{"compound": "B2 MnPd", "system": "-1% axial strain in the [001] direction", "experiment": "unstrained MnPd (CuAuI type, P4/mmm): ordered moment = 4.4 μB (for Mn, 298 K, neutron diffraction)", "method": "PBEsol", "largest spin moment on one atom [μB]": 3.784, "energy relative to the unstrained cell [meV/atom]": -1.205, "uniaxial stress, positive in tension [GPa]": 2.000}
{"compound": "alpha-Cr2O3", "system": "(10-10) plane strained biaxially by +1%", "experiment": "unstrained Cr2O3 (R-3c): ordered moment = 2.8 μB (for Cr, 4.2 K)", "method": "WC", "largest spin moment on one atom [μB]": 2.648}
{"compound": "Fe1 K1 O8 Se2", "space_group": "P321", "method": "r2SCAN", "largest spin moment on one atom [μB]": 4.170}
{"compound": "VSe", "space_group": "Cmcm", "system": "+1.5% shear strain between [010] and [001]", "method": "PBEsol", "largest spin moment on one atom [μB]": 2.006, "energy relative to the unstrained cell [meV/atom]": 1.328, "shear stress [GPa]": 1.696}
{"compound": "CdMnSSe", "space_group": "Cm", "system": "+2.4% shear strain between [010] and [001]", "method": "PBEsol", "largest spin moment on one atom [μB]": 4.100, "energy relative to the unstrained cell [meV/atom]": 0.533, "shear stress [GPa]": 0.299}
{"compound": "cubic perovskite KNiF3", "space_group": "Pm-3m", "system": "+2.4% uniaxial strain along [110], other dimensions held", "experiment": "unstrained KNiF3 (cubic, Pm-3m): ordered moment = 2.2 μB (for Ni, 4.2 K)", "method": "PBEsol+U", "largest spin moment on one atom [μB]": 1.806}
{"compound": "ordered MnSe0.25Te0.75", "space_group": "P4mm", "system": "+1% equibiaxial strain in (001), other strain components zero", "method": "LDA", "largest spin moment on one atom [μB]": 3.427}
{"compound": "Ni2NbAsO7", "space_group": "Cm", "method": "PBE+U", "largest spin moment on one atom [μB]": 1.800}
{"compound": "rhombohedral FeF3", "experiment": "ordered moment = 4.45 μB (rhombohedral, for Fe, neutron diffraction)", "method": "PBE+U", "largest spin moment on one atom [μB]": 4.468}
{"compound": "Cr1 Li1 O4 Ti1", "space_group": "Imma", "system": "(010) plane strained biaxially by +1.6%", "method": "PBEsol", "largest spin moment on one atom [μB]": 2.604, "energy relative to the unstrained cell [meV/atom]": 3.558, "mean in-plane stress, positive in tension [GPa]": 3.918}
{"compound": "La8Co4O17", "space_group": "C2", "method": "r2SCAN", "largest spin moment on one atom [μB]": 2.490}
{"compound": "FeZnO2", "space_group": "P4mm", "method": "HSE03", "largest spin moment on one atom [μB]": 3.370}
{"compound": "MnBr2", "space_group": "C2/m", "experiment": "MnBr2 (CdI2 type, P-3m1): ordered moment = 5 μB (for Mn)", "method": "LDA", "largest spin moment on one atom [μB]": 4.332}
{"compound": "Ca1 Mn2 O4", "space_group": "I4_1/a", "experiment": "Ca1 Mn2 O4 (orthorhombic, Pbcm): ordered moment = 3.6 μB (for Mn, 4.2 K)", "method": "PBEsol", "remark": "not the ground state", "largest spin moment on one atom [μB]": 3.544}
{"compound": "C2 Fe1 N2 S2", "space_group": "P-1", "system": "(001) plane strained biaxially by -1.6%", "experiment": "unstrained C2 Fe1 N2 S2 (C2/m): ordered moment = 4.95 μB (for Fe, 10 K, neutron powder diffraction)", "method": "optB88-vdW", "largest spin moment on one atom [μB]": 1.778}
{"compound": "CaFeGa", "space_group": "P-3m1", "method": "PBE", "largest spin moment on one atom [μB]": 2.460}
{"compound": "MnP-type FeAs", "space_group": "Pnma", "experiment": "ordered moment = 0.5 μB (MnP type, for Fe, double helix magnetic order)", "method": "PBEsol", "largest spin moment on one atom [μB]": 1.075}
{"compound": "Cl3 Mn1", "system": "2D sheet", "method": "r2SCAN", "largest spin moment on one atom [μB]": 4.460}
{"compound": "Co3 P3 Ti2 Zr1", "space_group": "Ima2", "method": "PBE", "largest spin moment on one atom [μB]": 0.000}
{"compound": "Bi1 La1 O6 V1", "space_group": "P-31c", "method": "PBE+U", "largest spin moment on one atom [μB]": 0.300}
{"compound": "LuVHg", "space_group": "Fmm2", "system": "-2% biaxial strain in the (010) plane", "method": "vdW-DF-cx", "largest spin moment on one atom [μB]": 2.661}
{"compound": "Fe1 Na1 O2", "space_group": "R-3m", "system": "spin-polarized, FM", "experiment": "Fe1 Na1 O2 (β, Pna21): ordered moment = 4.2 μB (for Fe, 290 K)", "method": "HSE06", "largest spin moment on one atom [μB]": 0.910}
{"compound": "O4 Ti1 V1", "space_group": "Cmmm", "method": "HSE06+D3(BJ)-ATM", "largest spin moment on one atom [μB]": 0.793}
{"compound": "Co1 Mn2 O6 Re1", "space_group": "P-1", "method": "r2SCAN", "largest spin moment on one atom [μB]": 4.470}
{"compound": "MnNiZn2Te4", "space_group": "Pmm2", "system": "+2% biaxial strain in the (001) plane, other dimensions held", "method": "PBEsol", "remark": "doubtful", "largest spin moment on one atom [μB]": 3.978}
{"compound": "Dy1 O8 V2 Y1", "space_group": "I-4", "system": "same cell size and shape as YInV2O8", "method": "r²SCAN0", "largest spin moment on one atom [μB]": 4.888}
{"compound": "Li2 O7 V3", "space_group": "Fmmm", "method": "PBE+U", "largest spin moment on one atom [μB]": 1.070}
{"compound": "Be3 Co1 Cs1 F9", "space_group": "P-6c2", "method": "PBE+U", "largest spin moment on one atom [μB]": 2.820}
{"compound": "CuHgMnO4", "space_group": "Cmcm", "method": "PBE+U", "largest spin moment on one atom [μB]": 3.570}
{"compound": "In2 Mn1 O9 Ti3", "space_group": "C2/m", "method": "PBE+U", "largest spin moment on one atom [μB]": 4.560}
{"compound": "Ag1 Cl6 Cs2 Gd1", "space_group": "Fm-3m", "method": "PBEsol", "largest spin moment on one atom [μB]": 6.761}
{"compound": "spinel CdCr2S4", "space_group": "Fd-3m", "system": "spin-polarized, FM", "experiment": "CdCr2S4 (normal cubic spinel, Fd-3m): ordered moment = 3 μB (single crystal, for Cr, 2 K, SQUID magnetometry)", "method": "PBEsol", "largest spin moment on one atom [μB]": 2.659}